Hf2TiN (Cmmm) | optB88-vdW | energy of formation -1.01 eV/atom
Hf2MnPt9 (P4/mmm) | BEEF-vdW | density of states within about 0.4 eV of the Fermi level 0.561 states/eV per atom | spin polarisation near the Fermi level 15.09 % | largest spin moment on one atom 4.021 μB
Co3CuAl4 (P2/m), +1.2% uniaxial strain along [001] | DFT (LDA) | density of states within about 0.2 eV of the Fermi level 0.532 states/eV per atom
W3Se2Te4 (P-6m2) | DFT-HSE06 | calculated band gap 0.71 eV
NaLaIn2I6 (R3) | DFT-PBEsol (remark: doubtful: two programs disagree under PBEsol) | mean electron mass 3.95 m_e
cubic BaFeO3 (Pm-3m), +2.4% uniaxial strain along [111] | DFT-r2SCAN | lattice constant a 3.961 Å | density 6.447 g/cm³ | mean distance to the nearest neighbour 2.139 Å | shortest distance from Fe to its first shell of neighbours 1.981 Å | longest distance from Fe to its first shell of neighbours 1.981 Å | mean transverse strain -0.453 %; vs lab value: unstrained BaFeO3 (cubic perovskite, Pm-3m): a = 3.97 Å (powder); unstrained BaFeO3 (perovskite type): density 6.303 g/cm³ (X-ray cell volume)
Ti6Co5Pd (Immm) | DFT-PBEsol | net moment 0.26 μB/atom
WMoO5 (Amm2), at 2 GPa | DFT-PBEsol | density of states within about 0.2 eV of the Fermi level 0.323 states/eV per atom
Mn3P (P6322) | rMS-RPBEl (remark: not the ground state; doubtful: the cells may be in different spin or electronic states, so their differences needn't come from the stated change) | density of states within about 0.2 eV of the Fermi level 0.710 states/eV per atom | spin polarisation near the Fermi level 15.89 % | largest spin moment on one atom 2.077 μB
LaZr2Si (Cmcm) | DFT-r2SCAN (remark: doubtful: the cell is unstable against strain in DFT) | bulk modulus 63 GPa
GeSi3C3Sn (P3m1), -3% uniaxial strain along [0001], other dimensions held | DFT-PBEsol (remark: doubtful) | energy relative to the unstrained cell 12.83 meV/atom
Ruddlesden-Popper Sr2TiO4 (I4/mmm), +4.5% uniaxial strain along [110], other dimensions held | DFT-PBEsol (remark: without LO-TO splitting) | top optical phonon 552 cm-1; vs lab value: unstrained Sr2TiO4 (I4/mmm): highest zone-centre phonon 578 cm⁻¹ (powder, Raman)
Pb (Im-3m), +1% uniaxial strain along [001] | DFT-r2SCAN | density 11.12 g/cm³ | mean distance to the nearest neighbour 3.426 Å | shortest distance from Pb to its first shell of neighbours 3.426 Å | longest distance from Pb to its first shell of neighbours 3.426 Å | mean transverse strain -0.606 %; vs lab value: unstrained Pb (Fm-3m): density 11.34 g/cm³ (cast)
ScGeSbS4 (R3m) | SCAN | mean electron mass 0.96 m_e
HfSnS2Se2 (C2/m) | DFT-r2SCAN (remark: doubtful: it includes the strain energy of another functional's geometry) | energy of formation -1.00 eV/atom
orthorhombic tridymite (SiO2) (C2221), -2% uniaxial strain along [100] | HSEsol | calculated smallest direct gap 7.408 eV; vs lab value: unstrained SiO2 (P42/mnm): optical gap 8.75 eV (single crystal, 290 K, optical absorption threshold)